Computed values

Crystal; Space group; System; Functional; Cell volume per atom [Å^3/atom]; experiment
Na2CN2; C2/m; -; hybrid DFT (HSE06); 13.1; -
nickeline (NiAs); P63/mmc; +3% biaxial strain in the (10-10) plane; DFT (r2SCAN); 14.5; unstrained NiAs (P63/mmc): volume 14.07 Å³/atom (diffraction)
CdIn2CaCl6; R3; -; DFT (r2SCAN); 28.8; -
Ce2CaO4; Fd-3m; -; DFT-PBEsol; 17.2; -
NbPdNO; P4/nmm; -; DFT (LDA); 10.4; -
NiAg2Cu4; R3m; at 10 GPa; DFT (r2SCAN); 12.3; -
Ni2Cu2LiLa; P-3m1; -; DFT (r2SCAN); 15.7; -
Sr2GeO4; Fddd; +0.8% uniaxial strain along [100]; DFT-PBEsol; 16.0; -
C4H11NO2Te; Pmn21; at 1.5 GPa; r2SCAN+D3(BJ); 8.1; -
NiHf3P; Cmcm; -; DFT (r2SCAN); 18.5; -
monoclinic Al2SrO4; -; -1% biaxial strain in the (010) plane; rigid-ion Morse (force field); 13.1; unstrained Al2SrO4 (P21): volume 13.71 Å³/atom (diffraction)
CuBa2O2F; R-3m; -; hybrid DFT (HSE06); 21.8; -
GaAlBi2ScN5; Cm; -; r2SCAN+D3(BJ)-ATM+SOC; 14.7; -
TiV2NbO8; P2/m; at 7.5 GPa; SevenNet-l3i5 (machine-learned potential); 10.7; -
Ag2BaSiS3Se; Cmm2; -; MACE-MPA-0+D3(BJ) (machine-learned potential); 22.9; -
CO2; Pa-3; -; HSE06+D3; 15.3; volume 14.82 Å³/atom (150 K, diffraction)